crystal	space group	system	theory	average volume per atom [Å3/atom]	observed
rhombohedral Co3Pd9Te8	R32, No. 155	-	r²SCAN	20.9	-
Zr2NbMoN4	Pmn21	-	r²SCAN	11.2	-
Hf3WN6	I212121	no spin	r²SCAN	12.2	-
orthorhombic SrCaMoO5	Pna21, No. 33	-	r²SCAN	13.0	-
ZrTi2NbVN5	R3m	-	r²SCAN	10.2	-
cubic PtN2	Pa-3, No. 205	-	r²SCAN	9.3	-
monoclinic Al5BiP4	Pm, No. 6	-	r2SCAN+rVV10	21.5	-
monoclinic Sr2YMnO5	P21/m, No. 11	-	r2SCAN+U	14.1	-
TiPd3Si3	P63/mmc	-	r²SCAN	16.7	-
rhombohedral K4HfTi3Te8	R-3m, No. 166	-	r²SCAN	31.2	-
Pt2WO5	P1	-	r²SCAN	13.9	-
orthorhombic YScMnNiIr	Pbcm, No. 57	-	r²SCAN	18.4	-
trigonal LiMgSc5V2N8	P3m1, No. 156	-	r²SCAN	10.5	-
orthorhombic Sc6MnNi	Imm2, No. 44	-	r²SCAN	20.8	-
beta-KSiH3	Pnma, No. 62	-	r²SCAN	15.8	volume = 16.26 Å³/atom (diffraction)
BaZn4O5	Pmn21	-	r²SCAN	12.8	-
orthorhombic Zr6N7	Cmcm, No. 63	-	r²SCAN	12.2	-
rhombohedral Cu6Sn	R-3, No. 148	-	r²SCAN	12.9	-
trigonal LiZn2ScS4	P3m1, No. 156	-	r²SCAN	19.7	-
VWN3	Cmcm	-	r²SCAN	10.3	-
monoclinic Mg3Ga2O4	Pm, No. 6	-	r²SCAN	11.1	-
MnMoO4	I41md	-	r²SCAN	10.7	MnMoO4 (C2/m): volume = 14.23 Å³/atom (diffraction)
monoclinic Bi2MnSnS6	P21, No. 4	-	r2SCAN+rVV10	23.3	-
triclinic CrMoF7	P-1, No. 2	-	HSE06+D3	13.4	-
Au2SbSe3	P-1	-	r2SCAN+rVV10	28.3	-
monoclinic Pr4Co3O10	P21/c, No. 14	-	r2SCAN+U	12.3	-
rhombohedral Sr2Sb2Te3	R-3m, No. 166	-	rev-vdW-DF2	39.5	-
orthorhombic K3Tl2Sn4	Immm, No. 71	-	r²SCAN	36.7	-
triclinic SrCuAsF7	P-1, No. 2	-	r²SCAN	13.9	-
orthorhombic VCo3P3	Pbam, No. 55	spin polarisation off	r2SCAN+rVV10	11.9	-
trigonal BeGaSiP3	P31, No. 144	-	r2SCAN+rVV10	17.7	-
Cu3Ru4O12	Im-3	-	r2SCAN+U	10.5	-